[r²SCAN+rVV10] C11H9N5S in P-1: incompressibility = 15 GPa
[DFT (r2SCAN)] tetragonal AuHf2 in I4/mmm: incompressibility = 144 GPa
[DFT (r2SCAN)] tetragonal FeLiP in P4/nmm: incompressibility = 52 GPa
[DFT (r2SCAN)] Ta6Nb2Au in C2/m: incompressibility = 198 GPa
[DFT (r2SCAN)] tetragonal In5CoSc in P4/mmm: incompressibility = 81 GPa
[r²SCAN+rVV10] monoclinic Sn2MgK2S6 in C2/m: incompressibility = 42 GPa
[DFT (r2SCAN)] monoclinic sodium aluminum molybdate in C2/c: incompressibility = 44 GPa
[DFT (r2SCAN)] tetragonal Co4VTi3 in P4/mmm: incompressibility = 172 GPa
[DFT (r2SCAN)] Pd4Cu5Al in P-1: incompressibility = 171 GPa
[DFT (r2SCAN)] ScAuGa5 in P4/mmm: incompressibility = 85 GPa
[DFT (r2SCAN)] cubic In12RhY4 in Im-3m: incompressibility = 70 GPa
[DFT (r2SCAN)] tetragonal FeCr2V3 in P4/mmm: incompressibility = 133 GPa
[DFT (r2SCAN)] CeSi3N5 in P212121: incompressibility = 173 GPa
[r²SCAN+U] triclinic VZnO3 in P-1: incompressibility = 100 GPa
[DFT (r2SCAN)] Cd(OH)2 in Cm: incompressibility = 64 GPa [expt.: Cd(OH)2 (P-3m1): bulk modulus = 37.6 GPa (powder, 300 K, X-ray diffraction in a diamond anvil cell)]
[DFT (r2SCAN)] Sr2CdWO6 in P21/c: incompressibility = 137 GPa
[DFT (r2SCAN)] rhombohedral Zn3Ni2 in R-3m: incompressibility = 150 GPa
[DFT (r2SCAN)] hexagonal Cu2MgSr in P63/mmc: incompressibility = 42 GPa
[DFT (r2SCAN)] Pd6In5Ga in Cmmm: incompressibility = 130 GPa
[DFT (r2SCAN)] triclinic MoNdO4Br in P-1: incompressibility = 54 GPa
[DFT (r2SCAN)] tetragonal Al8Fe4Yb in I4/mmm: incompressibility = 113 GPa
[DFT (r2SCAN)] HfIrAl in Pnma: incompressibility = 178 GPa
[DFT (r2SCAN)] CaAgGa2Al in I-4m2: incompressibility = 69 GPa
[DFT (r2SCAN)] MgPd6In5 in Cmmm: incompressibility = 129 GPa
[DFT (r2SCAN)] orthorhombic PdSr in Cmcm: incompressibility = 43 GPa
[DFT (r2SCAN)] GdMgNi4 in F-43m: incompressibility = 131 GPa
[r²SCAN+rVV10] trigonal tricalcium diarsenide in P-3m1: incompressibility = 40 GPa
[r²SCAN+rVV10] Mg2Ga2S5 in P-3m1: incompressibility = 47 GPa
[DFT (r2SCAN)] cubic sodium hexafluorophosphate in Fm-3m: incompressibility = 27 GPa
[DFT (r2SCAN)] Mg5ZnIn in P4/mmm: incompressibility = 43 GPa
[DFT (r2SCAN)] tetragonal InCuPd6 in P4/mmm: incompressibility = 169 GPa
[DFT (r2SCAN)] rhombohedral Al4Ir2NiLa in R-3m: incompressibility = 120 GPa